First-principles data

In the lab, Ni2MnIn (Fm-3m) shows a saturation moment per atom of 1.085 μB (low-temperature magnetization). Within r2SCAN, Ni2MnIn [I4/mmm] is found to have a μ_0M_s of 1.05 T and a spin polarization P at the Fermi energy of -17 %.
Within r2SCAN, Cr2Mn3V [P4/mmm] is found to have a μ_0M_s of 0.25 T and a spin polarization P at the Fermi energy of 42 %.